DFT results

| Compound | Space group | Case | Theory | Remark | Result | expt. |
|---|---|---|---|---|---|---|
| gallium aluminum nitride GaAl2N3 | P3m1, No. 156 | - | r2SCAN0 | - | calculated minimum vertical band gap 5.341 eV | GaAl2N3 (alloy, P63mc): band gap = 4.87 eV (film, optical transmittance and reflectance) |
| rutile ZnF2 | P42/mnm | +3% uniaxial strain along [001] | PBE+D3 | - | elastic strain energy 3.554 meV atom⁻¹; stress along the uniaxial loading direction (positive for tension) 3.158 GPa | - |
| zinc tin oxide ZnSnO2 | I4mm, No. 107 | - | r2SCAN+D3(BJ) | - | average volume per atom 16 Å³ per atom | - |
| AgCu2Sn | Fm-3m | - | LDA (VWN) | - | calculated energy gap 0.0 eV | - |
| ordered Hf2.5Zr2.5Pt3 | Amm2, No. 38 | under biaxial strain of +0.5% in the (001) plane | r²SCAN | - | unit-cell edge length a 5.361 Å; unit cell dimension b 14.32 Å; lattice constant c 8.162 Å; volumetric mass density 13.36 g/cm3; mean nearest-neighbor separation 2.771 Å; shortest Zr–X distance (X in the first shell) 2.678 Å | - |
| Mn-Fe-Co-Ni compound MnFeCo2Ni4 | Pmm2, No. 25 | - | GGA-PBEsol | - | longest Fe bond length in the first coordination shell 2.473 Å | - |
| Ga2NAs | P3m1, No. 156 | under biaxial strain of +2.4% in the (0001) plane | MACE-MPA-0+D3(BJ) (machine-learned potential) | - | average volume per atom 17 Å³ per atom | - |
| ScTiC2 | R-3m | +2% uniaxial strain along [0001] | r²SCAN | - | density of electronic states g(E) within roughly 0.2 eV on either side of the Fermi level 0.413 states/eV per atom; average Fermi velocity 5.959 10⁵ m/s | - |
| TlGeI3 | R3m, No. 160 | uniaxial [0001] strain of +1.6%, laterally clamped | r²SCAN | - | hole conductivity effective mass (directional harmonic mean) 0.224 m0; elastic strain energy 0.155 meV atom⁻¹; stress along the uniaxial loading direction (positive for tension) 0.142 GPa | - |
| Hf3Si4Ge7 | Cm, No. 8 | - | GGA-PBEsol | - | enthalpy of formation 0.0 eV atom⁻¹ | - |
| tantalum tungsten sulfide TaW3S8 | Pmm2, No. 25 | under 8 GPa | r2SCAN+D3(BJ) | - | unit-cell edge length a 3.148 Å; unit cell dimension b 11.50 Å; lattice constant c 5.457 Å; volumetric mass density 8.314 g/cm3; mean nearest-neighbor separation 2.390 Å | - |
| InGaSe2 | I222 | - | LDA | - | average volume per atom 23 Å³ per atom | - |
| niobium nitride NbN | I4_1md, No. 109 | - | PET-OMAD-S (machine-learned potential) | - | elastic stiffness constant C44 167.9 GPa; polycrystalline Poisson's ratio ν (Hill average) 0.241; longitudinal sound velocity v_l (polycrystalline) 8.057 km s⁻¹; aggregate shear-wave velocity V_S 4.706 km s⁻¹; Debye temperature (elastic) 705.7 K | NbN (hexagonal epsilon-NbN, P63/mmc): Poisson's ratio = 0.272 (ceramic, 300 K, ultrasonic interferometry), longitudinal speed of sound = 8.77 km/s (ceramic, 300 K, ultrasonic interferometry), transverse speed of sound = 4.91 km/s (ceramic, 300 K, ultrasonic interferometry), Debye temperature = 738 K (ceramic, 300 K, from elastic constants, ultrasonic interferometry) |
| Li2IrO3 | C2/m | +3% uniaxial strain along [001] | GGA-PBEsol | - | unit-cell edge length a 9.746 Å; unit cell dimension b 5.955 Å; lattice constant c 5.412 Å; volumetric mass density 5.464 g/cm3; mean nearest-neighbor separation 1.872 Å; shortest O–X distance (X in the first shell) 1.791 Å | - |
| Heusler Ni2CuSn | - | - | SevenNet-l3i5 (machine-learned potential) | - | elastic stiffness constant C11 147.6 GPa; elastic stiffness constant C12 161.3 GPa; elastic stiffness constant C44 69.83 GPa | - |
| BiSb3Se2Te4 | Cm, No. 8 | under biaxial strain of +0.8% in the (001) plane | GGA-PBEsol | - | elastic strain energy 0.634 meV atom⁻¹; average in-plane stress (tensile positive) 0.424 GPa | - |
| CdHgSe2 | P-4m2 | -1.5% biaxial strain in the (001) plane | GGA-PBE | - | lowest zone-center optical phonon frequency (negative if imaginary) 24.23 cm-1 | - |
| ruthenium nickel silicide RuNiSi4 | R-3m, No. 166 | - | PET-OMat-S (machine-learned potential) | - | lowest zone-center optical phonon frequency (negative if imaginary) 85.24 cm-1 | - |
| ordered CdS0.6Se0.4 | R3m, No. 160 | under biaxial strain of +3% in the (0001) plane | HSEsol | - | calculated minimum vertical band gap 1.551 eV | - |
| BaZnPF | P4/nmm, No. 129 | - | PET-MAD-S 1.6+D3(BJ) (machine-learned potential) | - | Hill-averaged shear modulus G_H 35.25 GPa; aggregate Young's modulus Y (VRH) 88.28 GPa; elastic stiffness constant C11 117.3 GPa; elastic stiffness constant C12 26.92 GPa; elastic stiffness constant C13 41.09 GPa; elastic stiffness constant C33 84.04 GPa | - |
| lithium indium selenide LiInSe2 | P3m1, No. 156 | - | GGA-PBEsol | - | elastic stiffness constant C44 7.90 GPa; polycrystalline Poisson's ratio ν (Hill average) 0.335; longitudinal sound velocity v_l (polycrystalline) 3.201 km s⁻¹; aggregate shear-wave velocity V_S 1.594 km s⁻¹; Debye temperature (elastic) 180.5 K | LiInSe2 (Pna21): Debye temperature = 265 K (calorimetric, adiabatic microcalorimetry from 2 K) |
| LaSnAlTiO6 | F-43m, No. 216 | under uniaxial strain of +2% in the [111] direction | MACE-MPA-0+D3(BJ) (machine-learned potential) | - | elastic strain energy -3.024 meV atom⁻¹; stress along the uniaxial loading direction (positive for tension) 2.281 GPa | - |
| ordered GeZr0.5Ti0.5O3 | R3m, No. 160 | - | LDA | - | calculated minimum vertical band gap 2.621 eV | - |
| Ba-In compound BaIn2 | P4/nmm, No. 129 | uniaxial [110] strain of -4.5%, laterally clamped | HSE06 | - | calculated energy gap 0.0 eV | - |
| Mo4SeTe7 | P3m1 | -1% uniaxial strain along [1-100] | LDA | doubtful | CBM effective mass 0.54 m0 | - |
| lead iron titanium oxide PbFe2TiO6 | R3, No. 146 | keeping the PbFe2SnO6 lattice | GGA-PBE | doubtful | CBM effective mass 4.36 m0 | - |
| rubidium aluminum oxide RbAlO2 | Pna2_1, No. 33 | - | GGA-PBE | - | hole conductivity effective mass (directional harmonic mean) 1.944 m0 | - |
| zirconium tantalum molybdenum silicide Zr3Ta3Mo2Si4 | Amm2, No. 38 | under +1.2% shear between [100] and [001] | GGA-PBEsol | - | calculated energy gap 0.0 eV | - |
| ordered Ge0.125Si0.875C | R3m, No. 160 | under biaxial strain of +0.8% in the (0001) plane | r2SCAN+rVV10 | - | calculated minimum vertical band gap 3.156 eV | - |
| Ba2Sr2Sn3Si5 | Cm | -3% biaxial strain in the (001) plane | GGA-PBE | - | average volume per atom 28 Å³ per atom | - |
| TaSiCSn | Pmm2 | -0.8% biaxial strain in the (001) plane | GGA-PBEsol | - | longest Sn bond length in the first coordination shell 2.162 Å; relative change in the (001) interplanar spacing 0.422 % | - |
| iron nitride Fe4N | Pm-3m, No. 221 | uniaxial [001] strain of +1%, laterally clamped | LDA (VWN) | - | net magnetization 1.5 μB/atom | unstrained Fe4N (Pm-3m): saturation moment per atom = 1.772 μB (powder, magnetization) |